Na2MoOBr5 in I4mm by PBEsol+DMFT (remark: not the ground state) → long-time d-shell moment in the paramagnet (maximum over sites) 0.965 μ_B, instantaneous d-shell moment (maximum over sites) 1.776 μ_B
trigonal Ca₃Cd₂Cu₂As₄ (calcium cadmium copper arsenide) in P3̄m1 by GAM → V/N 23 A^3/atom
tetragonal ZrNi₂Cu intermetallic in P4/mmm by DFT (LDA) → calculated band gap 0.0 eV
hexagonal magnesium silicide in P6̄2m by TM → V/N 19 A^3/atom; vs lab value: Mg2Si (Fm-3m): volume 21.34 Å³/atom (diffraction)
NiAs-type niobium monosulfide by DFT (LDA) → V/N 15 A^3/atom; vs lab value: volume 15.42 Å³/atom (diffraction)
PbFCl-type BaFBr by DFT-r2SCAN (remark: without LO-TO splitting) → highest phonon wavenumber at q = 0 (without LO–TO splitting) 265 1/cm
monoclinic Cu₂NiZrO₄ (copper nickel zirconium oxide) in P2/m by DFT-r2SCAN → heat of formation -1.8 eV per atom
Be3Hg3S4Se2 in P3m1 by DFT-PBEsol (remark: without LO-TO splitting) → highest phonon wavenumber at q = 0 (without LO–TO splitting) 617 1/cm
Sc2InAlN4 in P4mm by DFT-PBEsol (remark: without LO-TO splitting) → highest phonon wavenumber at q = 0 (without LO–TO splitting) 734 1/cm
tetragonal Sr₂ZnAl₇ intermetallic in P4̄m2 by SevenNet-0 (machine-learned potential) → V/N 22 A^3/atom
tetragonal Sc₂RuNi intermetallic in P4/mmm, under 10 GPa pressure by DFT-r2SCAN (remark: without LO-TO splitting) → highest phonon wavenumber at q = 0 (without LO–TO splitting) 349 1/cm
tetragonal AgHI₂ in I4/mcm by DFT-PBEsol → V/N 24 A^3/atom